Sc3As2S in Immm, (010) surface, 10.7 Å film
functional: GGA-PBEsol
remark: doubtful
D(E) averaged from about 0.2 eV below to about 0.2 eV above E_F: 0.256 states/eV per atom

tetragonal Ni₂CoMn(100) surface in I4/mmm, 3.5 Å film
functional: PBEsol+DMFT
largest long-lived d-shell local moment in the paramagnetic state: 3.950 μ_B
largest instantaneous d-shell magnetic moment: 4.028 μ_B

CsAgCl2 in Cmcm, (001) surface, 11.1 Å film
functional: r²SCAN
calculated band gap: 3.3 eV
expt.: CsAgCl2 (Cmcm): optical gap 4.38 eV (powder, indirect, microcrystals grown with NaCl additive (Na/Ag = 0.5), Tauc plot)

tetragonal Al₅RhTi in P4/mmm, Ir(Rh) center, 1 in 4
functional: r²SCAN
D(E) averaged from about 0.4 eV below to about 0.4 eV above E_F: 0.368 states/eV per atom

monoclinic PtNiLa₂O₆ in P2₁/c
functional: GGA-PBEsol
ΔH_f: -2.1 eV atom⁻¹

NiAs-type NbS in P63/mmc, (11-20) surface, 8.1 Å film
functional: HSE
remark: doubtful: it includes the strain energy of another functional's geometry
surface energy σ: 1.2 J m⁻²

tetragonal Nb₅Te₄ in I4/m
functional: GGA-PBEsol
volume: 21 Å³ per atom
expt.: volume 21.63 Å³/atom (diffraction)

orthorhombic LiCNS in Pnma, V(S)⁰ center, 32-atom cell
functional: HSE
calculated width of the largest electronic gap close to E_F: 4.720 eV
calculated electronic gap between occupied and empty levels: 4.720 eV